First-principles data

Calculations on cubic perovskite CsCaCl3 with GGA-PBE yield an atomic volume of 32.6 Å^3/atom.

As measured, NiSi (Pnma) has a volume of 12.09 Å³/atom (diffraction). With PET-MAD-S 1.6 (machine-learned potential), we obtain for B20 NiSi (space group P213) an atomic volume of 11.2 Å^3/atom.

In the lab, Co (Fm-3m) shows a volume of 11.17 Å³/atom (diffraction). With GGA-PBE, we obtain for Co (space group Im-3m) an atomic volume of 11.1 Å^3/atom.

With MACE-MPA-0+D3(BJ) (machine-learned potential), we obtain for MgAl2ZrO6 (space group No. 155) an atomic volume of 9.5 Å^3/atom.

Calculations on B20 RuGe (space group No. 198) with r²SCAN yield an atomic volume of 14.3 Å^3/atom.

Measurements on CeIr5 (P6/mmm) find a volume of 17.43 Å³/atom (diffraction). With GGA-PBEsol, we obtain for CeIr5 (space group P6/mmm) an atomic volume of 17.1 Å^3/atom.

In the lab, Ba2YGaTe5 (Cmc21) shows a volume of 34.73 Å³/atom (153 K, diffraction). Calculations on Ba2YGaTe5 (space group No. 36) with DFT-LDA yield an atomic volume of 33.4 Å^3/atom.

Experiment gives AgI (P6mm) a volume of 34.45 Å³/atom (diffraction). With GGA-PBE, we obtain for NaCl-type AgI an atomic volume of 29.3 Å^3/atom.

Experiment gives LaAlO3 (R-3c) a volume of 11.05 Å³/atom (diffraction). Calculations on rhombohedral LaAlO3 (space group R-3c) with PBE+D3(BJ) yield an atomic volume of 11.0 Å^3/atom.

Measurements on unstrained VMoO5 (P4/n) find a volume of 13.30 Å³/atom (diffraction). With rev-vdW-DF2, we obtain for VMoO5 (space group P4/n) (+2.4% biaxial strain in the (001) plane) an atomic volume of 13.6 Å^3/atom.

With r²SCAN, we obtain for BaSr2Zr3O9 (space group No. 123) an atomic volume of 14.5 Å^3/atom.

With PW91, we obtain for ZrTiC2 (space group No. 123) an atomic volume of 11.7 Å^3/atom.